Within DFT (r2SCAN), Cr1 S1 (space group P6_3/mmc) (remark: not the ground state; doubtful) is found to have an enthalpy of formation of -0.85 eV/atom. Measurements on Cr1 S1 (α) find a formation enthalpy of -155.65 kJ/mol (298 K).
Within mBEEF, Am1 Cl1 O1 (space group P4/nmm) (uniaxial strain ε = +1.5% along [110]) is found to have a maximum local spin moment of 6.141 μ_B.
Within DFT-PBEsol, Ca3 Se4 Sn1 (space group P4/mmm) is found to have a G_VRH of 31.82 GPa, a VRH-averaged elastic modulus E of 79.55 GPa, a C11 of 96.64 GPa, a C12 of 46.16 GPa and a C13 of 17.56 GPa.
α-V2O5 (space group Pmmn) (+1.5% shear strain between [001] and [010]) was studied in DFT (LDA), where its mh* (harmonic average over directions) equals 2.469 m_0.
As4 B1 Ga1 In2 (space group I-42m) was studied in DFT (LDA) (remark: doubtful: it includes the strain energy of another functional's geometry), where its enthalpy of formation equals -0.06 eV/atom.
Within DFT (r2SCAN), Al4 C1 O4 (space group Cmc2_1) (uniaxial [100] strain of +1%, laterally clamped) is found to have an E_onset (α = 10 μm⁻¹) of 5.609 eV, a 589 nm reflectivity of 8.394 %, a refractive index at 589 nm of 1.816, an extinction coefficient at 589 nm of 0.000, a refractive index at 193 nm of 2.268 and an extinction coefficient at 193 nm of 0.418. When unstrained Al4 C1 O4 (orthorhombic) is measured, the refractive index is 1.985 (at 589 nm, least principal value).
Within DFT-PBEsol, Co1 In2 Ni1 (space group P3m1) is found to have a N(E) within ~0.2 eV of EF of 1.141 states/eV per atom, a DOS spin polarization near EF of -57.72 % and a maximum local spin moment of 1.556 μ_B.
Within PET-OMat-S (machine-learned potential), Sc2 Se2 Te1 (space group Immm) ((001) plane strained biaxially by +1%) is found to have a strain-induced change in total energy of 1.873 meV per atom and an average in-plane stress (tensile positive) of 1.076 GPa.
Within DFT-PBEsol, C2 Hf3 Zr1 (space group Pm) (uniaxial [010] strain of +2%, laterally clamped) is found to have a N(E) within ~0.2 eV of EF of 0.555 states/eV per atom, a strain-induced change in total energy of 5.543 meV per atom and a uniaxial stress σ (positive in tension) of 5.660 GPa.
Within SCAN, Al1 B1 Ga1 Sb3 (space group Cm) (remark: doubtful: the gap is so narrow that the bands may be inverted) is found to have a mh* (harmonic average over directions) of 0.111 m_0.
C1 Cl1 N1 (space group Pmmn) (pressurized to 1.5 GPa) was studied in r2SCAN+D3(BJ), where its softest optical mode frequency at q = 0 (negative if unstable) equals 84.71 cm⁻¹.
Bi1 Cd1 P1 Sr2 (space group P2_1/m) was studied in DFT (r2SCAN), where its crystallographic density Dx equals 5.270 g cm⁻³, its avg. NN distance rNN equals 2.761 Å, its a-axis lattice constant equals 8.043 Å, its lattice parameter b equals 4.577 Å, its lattice parameter c equals 9.400 Å and its ∠(a, c) of the conventional cell equals 106.1 deg.
Mn1 S2 (space group Fmm2) was studied in vdW-DF-cx, where its magnetization M equals 0.34 μ_B/atom.
Within PBEsol+D3(BJ), Al2 As4 B4 P1 Sb1 (space group Cm) (remark: doubtful: it includes the strain energy of another functional's geometry) is found to have an enthalpy of formation of 0.05 eV/atom.
Within DFT (LDA), B4 V1 W1 (space group Pmmm) (uniaxial strain ε = +1% along [100]) is found to have a computed bandgap energy of 0.00 eV.
As7 B6 In1 (space group R3) was studied in PET-OMat-S (machine-learned potential), where its bulk modulus B equals 108 GPa.
Zn2TiO4 (space group P4322) was studied in DFT-PBEsol, where its cell volume per atom equals 10.7 Å³/atom. When it is measured, the volume is 10.81 Å³/atom (diffraction).
Na3 Nb1 O8 (space group I-42m) was studied in DFT (r2SCAN), where its cell volume per atom equals 12.2 Å³/atom.
C7H4NiO2S7 (space group C2/c) (at 2 GPa) was studied in TASK (remark: doubtful), where its mh* (harmonic average over directions) equals 4.550 m_0.
Within DFT-PBEsol, Cu1 Fe1 Pt1 (space group Imm2) (all spins aligned parallel) is found to have a cell volume per atom of 12.8 Å³/atom.
beta-Li3PO4 (uniaxial strain ε = -3% along [100]) was studied in GW (G0W0 from PBEsol), where its computed bandgap energy equals 8.98 eV. When unstrained Li3PO4 (Pnma) is measured, the optical gap is 8.37 eV (single crystal, 78 K, optical absorption edge at K = 100 cm-1).
Within SCAN, Rb2KAg3Bi2 (space group R-3m) is found to have a computed bandgap energy of 1.26 eV.
Nb2 S10 Sn3 (space group C2/m) was studied in mBEEF (remark: doubtful: it includes the strain energy of another functional's geometry), where its enthalpy of formation equals -0.62 eV/atom.
Al4 Co2 Ir1 (space group R-3m) (in the unit cell of Co2NiAl4) was studied in MACE-MPA-0 (machine-learned potential), where its C44 equals 99.79 GPa, its ν (Hill average) equals 0.284, its longitudinal wave velocity of the polycrystalline aggregate equals 6.864 km s⁻¹, its isotropic aggregate VS equals 3.772 km s⁻¹ and its Debye temperature derived from elastic moduli equals 533.7 K.
Within mBEEF, Bi8TeSe3P2 (space group Pm) is found to have a computed bandgap energy of 0.00 eV.
Within hybrid DFT (HSE06), A15 Mo3Ir is found to have a N(E) within ~0.2 eV of EF of 0.684 states/eV per atom.
YCoAlGa (space group Cmc21) was studied in TM, where its N(E) within ~0.2 eV of EF equals 0.751 states/eV per atom.
Within DFT-PBEsol, Br2 Li1 O4 Sb3 (space group Amm2) ((100) plane strained biaxially by -1%) is found to have a cell volume per atom of 16.9 Å³/atom.
Within HSE06+D3, CH5NS2 (space group Pc) (at 4 GPa) is found to have a cell volume per atom of 10.8 Å³/atom.
Al2 B1 In2 P5 (space group I-4m2) was studied in optB86b-vdW, where its computed lowest direct band-gap energy E_dir equals 0.770 eV.
Within DFT-PBEsol, Ag5 Cu1 (space group Cmmm) is found to have a N(E) within ~0.2 eV of EF of 0.284 states/eV per atom.
Ge1 Pt3 Sc1 (space group P4mm) was studied in DFT (r2SCAN), where its bulk modulus B equals 138 GPa.